1. γ′-Fe3NiN: DFT-r2SCAN bulk modulus 205 GPa
2. Dy2Ni3Si5 (Ibam): DFT-r2SCAN bulk modulus 146 GPa
3. VPO4 (Pnma): r²SCAN+U bulk modulus 66 GPa
4. MgPdBi (F-43m): DFT-r2SCAN bulk modulus 79 GPa
5. Ca2SnS3 (Immm): DFT-r2SCAN bulk modulus 60 GPa
6. Y4InSe3 (I4/mmm): r²SCAN+rVV10 bulk modulus 74 GPa
7. NiAsSe (P213): DFT-r2SCAN bulk modulus 109 GPa
8. Sc5CO5 (C2/m): DFT-r2SCAN bulk modulus 171 GPa
9. Na2CeCu2Te4 (C2/m): r²SCAN+rVV10 bulk modulus 30 GPa
10. Ba3In2P4 (Pnnm): r²SCAN+rVV10 bulk modulus 44 GPa
11. Ti8Ga2C3N3 (P-3m1): DFT-r2SCAN bulk modulus 200 GPa
12. C12H9ClMnN8 (P-1): r²SCAN+rVV10 bulk modulus 15 GPa
13. BaPtRhO6 (P312): DFT-r2SCAN bulk modulus 98 GPa
14. SrAu2SnS4 (I222): r²SCAN+rVV10 bulk modulus 33 GPa
15. C4H4BrKN2O3 (P21/c): r²SCAN+rVV10 bulk modulus 20 GPa
16. NiAs-type MgSe: DFT-r2SCAN bulk modulus 66 GPa; vs experimental value: MgSe (Fm-3m): bulk modulus 62.8 GPa (powder, energy-dispersive X-ray diffraction under pressure)
17. CdZn3O4 (P3m1): DFT-r2SCAN bulk modulus 134 GPa
18. HfRh6As4 (P-6m2): DFT-r2SCAN bulk modulus 198 GPa
19. Ta2P (Pnnm): DFT-r2SCAN bulk modulus 233 GPa
20. Sr3RhN3 (P63/m): DFT-r2SCAN bulk modulus 71 GPa
21. USi3 (Pm-3m): DFT-r2SCAN bulk modulus 122 GPa
22. CrP4 (Cc): DFT-r2SCAN bulk modulus 96 GPa; vs experimental value: CrP4 (C2/c): bulk modulus 132.3 GPa (powder, X-ray diffraction in a diamond anvil cell)
23. BaPd6Ge4 (P-6m2): DFT-r2SCAN bulk modulus 128 GPa
24. Hf2TiZn5 (I4/mmm): DFT-r2SCAN bulk modulus 117 GPa
25. antiferroelectric orthorhombic PbHfO3: DFT-r2SCAN bulk modulus 135 GPa; vs experimental value: bulk modulus 142 GPa (orthorhombic perovskite)
26. CaCrP2O7 (P-1): r²SCAN+U bulk modulus 77 GPa
27. MnAu5Zn6 (Immm): DFT-r2SCAN bulk modulus 123 GPa
28. Zr3TaAl2C2 (P3m1): DFT-r2SCAN bulk modulus 147 GPa
29. Mn2Pd8Sn (C2/m): DFT-r2SCAN bulk modulus 160 GPa
30. HoPd2Si (Pnma): DFT-r2SCAN bulk modulus 140 GPa
31. HfZrGe2As2 (P4mm): DFT-r2SCAN bulk modulus 120 GPa
32. Y4MgIr (F-43m): DFT-r2SCAN bulk modulus 58 GPa